Compound & Symmetry & System & Theory & Remark & Result & expt. \\
\hline
RbPS3 & Immm & - & r2SCAN meta-GGA & - & volume 28.3 Å³ per atom & - \\
Li4PdY & F-43m & - & DFT-LDA & - & density of states within about 0.2 eV of the Fermi level 0.856 states/eV per atom & - \\
Pb7STe6 & R-3m & - & MACE-MPA-0 (machine-learned potential) & - & bulk modulus 39 GPa & - \\
Rh3P3I5Br & P31m & - & HSE06+D3(BJ) & - & formation energy -0.67 eV per atom & - \\
HfZr2PbO8 & I-42m & at 7.5 GPa & SevenNet-l3i5 (machine-learned potential) & - & volume 11.4 Å³ per atom & - \\
CrAs2 & P6_3/mmc & - & DFT (PBEsol) & - & bulk modulus 110 GPa & - \\
Hg6MgTe7 & R3m & - & HISS & - & mean electron effective mass 0.04 electron masses & - \\
NbScPb2O6 & P4/mmm & at the lattice parameters of Pb2AlNbO6 & BEEF-vdW & - & calculated smallest direct gap 1.226 eV & unstrained NbScPb2O6 (alloy, Pm-3m): band gap 3.2 eV (optical absorption edge) \\
GaCuCl4 & I-4 & biaxially strained by -2% in the (001) plane & HSE06 hybrid DFT & - & calculated band gap 3.88 eV & - \\
MnFeZn4 & P4/mmm & - & HISS & - & density of states within about 0.2 eV of the Fermi level 0.212 states/eV per atom; spin polarisation near the Fermi level -11.60 %; largest spin moment on one atom 4.337 μB & - \\
Ti2ZrSe6 & R-3 & under biaxial strain of +4.5% in the (0001) plane, other dimensions fixed & HSE06+D3(BJ) & - & calculated smallest direct gap 0.689 eV; energy relative to the unstrained cell 40.18 meV/atom; mean in-plane stress, positive in tension 6.124 GPa & - \\
HfPdCuIn & F-43m & - & PET-OMat-S (machine-learned potential) & - & lowest optical phonon at the zone centre (negative if imaginary) 105.9 cm⁻¹ & - \\
Ga4Ti2Lu & I4/mmm & uniaxial strain ∥ [001]: +2.4% & PET-OMAD-S (machine-learned potential) & without LO-TO splitting & highest zone-center phonon frequency 284 cm⁻¹ & - \\
Al2ZnS4 & P-42m & - & HSE06 hybrid DFT & - & calculated smallest direct gap 4.117 eV & - \\
HfPtPd2 & P4/mmm & - & BEEF-vdW & - & volume 16.4 Å³ per atom & - \\
GeSi3 & Cc & -3% uniaxial strain along [100] & Tersoff (force field) & - & volume 18.7 Å³ per atom & - \\
Al4TeSeS2 & R3m & at 1 GPa & GW (G₀W₀@r²SCAN) & - & calculated band gap 1.53 eV & - \\
Ge2S2SeTe & P3m1 & - & rVV10 & without LO-TO splitting & highest zone-center phonon frequency 336 cm⁻¹ & - \\
Zn3Se2Te & Imm2 & biaxially strained by -1.5% in the (001) plane & DFT (PBEsol) & - & calculated band gap 0.98 eV & - \\
NbAlSr2O6 & P4/mmm & - & DFT (PBEsol) & - & volume 11.9 Å³ per atom & - \\
ZnIr2S4 & Fd-3m & - & DFT (PBEsol) & - & hole mass (harmonic mean over directions) 1.064 m_e; shear modulus (Hill average) 50.87 GPa; Young's modulus (Hill average) 133.8 GPa; elastic constant C11 184.0 GPa; elastic constant C12 88.63 GPa & - \\
In4CdP4Se & R3m & - & AM05 & - & hole mass (harmonic mean over directions) 0.123 m_e & - \\
MnHf4 & I4/m & at the lattice parameters of Ta4Mn & DFT (PBEsol) & without LO-TO splitting & highest zone-center phonon frequency 246 cm⁻¹ & - \\
Sr2GeSe3 & P-3m1 & - & DFT (PBEsol) & - & lowest optical phonon at the zone centre (negative if imaginary) 33.14 cm⁻¹ & - \\